Simulation summary

Q: What does DFT-r2SCAN give for Sr2Pt3LiSn4 in P-4m2 (remark: doubtful)?
A: The density of states within about 0.2 eV of the Fermi level is 0.431 states/eV per atom.

Q: What does r2SCAN+D3(BJ) give for monoclinic indium(II) selenide?
A: The bulk modulus is 29 GPa.
Experiment gives InSe (C2/m) a bulk modulus of 44 GPa (equation-of-state fit).